DFT results

yttrium(III) oxide (No. 60), at 15 GPa by DD-r²SCANH → computed band gap 7.2 eV; vs experimental value: Y2O3 (Ia-3) at ambient pressure: optical gap = 5.61 eV (polycrystal, Tauc analysis of the UV absorption edge)